Simulation summary

## TaPt3S2Se6 (#6), +1% biaxial strain in the (010) plane
PBE+D3(BJ) results
longest center-to-vertex distance in the Se coordination polyhedron: 3.130 angstrom
ε⊥ (normal to the (010) plane): -0.444 %

## rutile TiO2, -2% uniaxial strain along [100]
GFN1-xTB (tight binding) results
average volume per atom: 9.2 A^3/atom
observed: unstrained TiO2 (P42/mnm): volume = 10.40 Å³/atom (diffraction)

## ordered Ni2Si0.25Ge0.75 (#187)
PET-OMat-S (machine-learned potential) results
average volume per atom: 11.6 A^3/atom

## NaBiS2 (#166), +3% uniaxial strain along [11-20], other dimensions held
DFT (PBEsol) results
E(ε) − E(0): 5.604 meV atom⁻¹
stress along the uniaxial loading direction (positive for tension): 2.546 GPa

## Li2Cu2NCl (#71), +0.5% biaxial strain in the (010) plane
DFT (PBEsol) results
remark: doubtful
electron effective mass m*: 0.43 m_0

## 2H-SiC (P63mc), +0.75% biaxial strain in the (10-10) plane
GW (G0W0 from PBEsol) results
theoretical direct gap Eg,dir: 4.950 eV
observed: unstrained SiC (3C, F-43m): smallest direct gap = 6.0 eV (298 K)

## Fe2Co3Ni3 (#47)
SevenNet-0 (machine-learned potential) results
formation energy: -0.02 eV atom⁻¹

## CoPtCu (#156)
PW91 results
theoretical band gap Eg: 0.00 eV

## ZnSiO3 (#155)
DFT (PBEsol) results
cell parameter a: 4.916 angstrom
c lattice constant: 12.77 angstrom
density: 5.271 g/cm³
mean nearest-neighbour (NN) spacing: 1.838 angstrom
shortest Si nearest-neighbour distance: 1.789 angstrom
longest center-to-vertex distance in the Si coordination polyhedron: 1.847 angstrom
observed: ZnSiO3 (ilmenite, R-3): density = 5.253 g/cm³ (X-ray density, powder X-ray diffraction)

## cubic BaZrO3 (#221), +0.75% shear strain between [001] and [110]
optB88-vdW results
remark: doubtful
mh* (harmonic average over directions): 1.225 m_0

## Mn2NiAuAs2 (#160), on the lattice of Mn2NiAuSb2
DFT (PBE) results
magnetization M: 1.50 μ_B/atom

## buetschliite (K2CaC2O6), -1.5% biaxial strain in the (0001) plane
PBE+D3 results
average volume per atom: 13.9 A^3/atom
observed: unstrained K2CaC2O6 (R-3m): volume = 13.83 Å³/atom (diffraction)

## Mn5FeSi2 (#38)
SevenNet-0 (machine-learned potential) results
remark: doubtful: it relaxed to a cell whose proportions differ from the given one's by over 8%
formation energy: -0.31 eV atom⁻¹

## Sr2ScTaO6 (C2/m)
SevenNet-0+D3(BJ) (machine-learned potential) results
lowest zone-center optical phonon frequency (negative if imaginary): 52.74 1/cm

## Ga3PSb2 (#119)
DFT (PBEsol) results
elastic constant C44: 44.06 GPa

## body-centered cubic Mo
r2SCAN meta-GGA results
density of electronic states g(E) within roughly 0.2 eV on either side of the Fermi level: 0.572 states/eV per atom
average vF: 8.198 10⁵ m/s